Computed values

Q: What does hybrid DFT (HSE06) give for Al3InPAs3 [Pmm2] (uniaxially strained by -2.4% along [001])?
A: The theoretical band gap is 1.96 eV.

Task: estimate the hybrid DFT (HSE06) result for Sr4CaCu [P4/mmm].
Answer: theoretical band gap 0.00 eV

Task: estimate the hybrid DFT (HSE06) result for TiZnMgO4 [Cm].
Answer: theoretical smallest direct gap 4.071 eV and median energy of the optical transitions 8.286 eV

Task: estimate the SevenNet-l3i5 (machine-learned potential) result for MnSiN2 [R-3m] (remark: not the ground state; doubtful: it relaxed to a cell whose proportions differ from the given one's by over 8%).
Answer: shear modulus (Hill average) 55.97 GPa, Young's modulus (Hill average) 149.6 GPa, elastic constant C11 164.7 GPa, elastic constant C12 79.99 GPa, elastic constant C13 142.6 GPa and elastic constant C33 587.7 GPa

Task: estimate the DFT (PBEsol) result for Co2Ta2Hf3 [C2/m].
Answer: density of states within about 0.2 eV of the Fermi level 0.813 states/eV per atom

Task: estimate the DFT (LDA) result for Fe3VTa2 [R-3m] (remark: doubtful).
Answer: elastic constant C44 79.72 GPa, Poisson's ratio (Hill average) 0.327, longitudinal speed of sound in a polycrystal 5.774 km/s, transverse speed of sound in a polycrystal 2.929 km/s and elastic Debye temperature 421.3 K

Q: What does r2SCAN+SOC give for Ru5CrSi4 [P4/mmm] (remark: not the ground state)?
A: The density of states within about 0.2 eV of the Fermi level is 0.272 states/eV per atom, the largest spin moment on one atom is 2.761 μB and the largest orbital moment on one atom, in size is 0.006 μB.

Q: What does DFT (r2SCAN) give for Sr2CuFeO3S [P4/nmm]?
A: The density of states within about 0.4 eV of the Fermi level is 0.166 states/eV per atom, the spin polarisation near the Fermi level is -68.25 % and the largest spin moment on one atom is 3.847 μB.
In experiments on it, the ordered moment is 3.42 μB (for Fe, 1.5 K, neutron powder diffraction).

Q: What does DFT (PBEsol) give for zircon VGdO4 (uniaxially strained by +1.5% along [110])?
A: The volume is 13.6 Å³ per atom.
In experiments on unstrained VGdO4 (I41/amd), the volume is 13.86 Å³/atom (293 K, diffraction).

Q: What does HSE06+D3 give for C13H12N2O2 [P-1] (remark: doubtful)?
A: The hole mass (harmonic mean over directions) is 4.493 m_e.

Task: estimate the hybrid DFT (HSE06) result for Hf3Ru4Zn [R-3m] (+3% biaxial strain in the (0001) plane, other dimensions held).
Answer: theoretical band gap 0.00 eV

Task: estimate the DFT (r2SCAN) result for Cu2CeLaSi2 [P-6m2] (remark: doubtful).
Answer: volume 21.0 Å³ per atom

Task: estimate the PBEsol+DMFT result for Mo2O3 [R-3c] (uniaxially strained by -2% along [11-20]).
Answer: theoretical band gap 0.00 eV

Task: estimate the rVV10 result for C17H10N5O8Te4 [P-1].
Answer: bulk modulus 16 GPa

Task: estimate the DFT (LDA) result for SnS2 [Fd-3m] (under 1 GPa pressure).
Answer: electron effective mass 0.41 electron masses

Task: estimate the r2SCAN0 result for Sn3SeTe2 [P-3m1] (P-3m1 ordering, 17% unlike pairs) (remark: doubtful: it includes the strain energy of another functional's geometry).
Answer: energy relative to the P-3m1 order with 33% unlike pairs -0.387 meV/atom